When nickel thiophosphate (C2/m) (uniaxial strain ε = +0.5% along [100]) is calculated with PBE+D3(BJ), the largest spin moment on one atom is 1.081 μB, the energy relative to the unstrained cell is 0.164 meV/atom and the uniaxial stress, positive in tension is 0.688 GPa. Measurements on unstrained NiPS3 (monoclinic layered honeycomb, C2/m) find an ordered moment of 1.05 μB (for Ni, quoted from earlier experiment).
When rutile magnesium fluoride (+1% (001) biaxial strain) is calculated with PBEsol, the static permittivity is 5. In the lab, unstrained MgF2 (P42/mnm) shows a static permittivity of 5.1 (hundreds of MHz to tens of GHz).
When Mg4As2O9 (P-3) (under an applied pressure of 6 GPa) is calculated with PBE, the lattice constant a is 5.020 Å, the lattice constant c is 13.44 Å, the density is 4.427 g/cm³, the mean distance to the nearest neighbour is 1.879 Å, the shortest distance from As to its first shell of neighbours is 1.770 Å and the longest distance from As to its first shell of neighbours is 1.934 Å.
When C15 ZrW2 is calculated with EAM (force field) (remark: without LO-TO splitting), the top optical phonon is 260 cm⁻¹.
We ran rev-vdW-DF2 on MgZnO2 (P3m1) (on the lattice of CdZnO2) and found that its calculated smallest direct gap is 1.229 eV. In experiments on MgZnO2 (alloy, P63mc), the band gap is 4.5 eV (film).
We ran PBEsol on GdFe4Al8 (I4/mmm) (-2.4% (001) biaxial strain) and found that its net moment is 0.9 μB per atom.
We ran HSE06@PBE on Li2AgAs (Cmcm) (in the Li2AgSb lattice) and found that its calculated band gap is 0.9 eV.
We ran LDA on Pt2GeSi (P2_1) (remark: doubtful: it includes the strain energy of another functional's geometry) and found that its energy of formation is -0.4 eV per atom.
We ran PBEsol on TiBiAl2O6 (R3) and found that its volume is 10 Å³ per atom.
When TiTaNb2Ir8 (R3m) is calculated with PBEsol, the volume is 16 Å³ per atom.
We ran r2SCAN+rVV10 on Ge4SSe3 (Cm) and found that its volume is 23 Å³ per atom.
When lithium calcium silicate (I-42m) is calculated with PBE, the calculated band gap is 5.5 eV.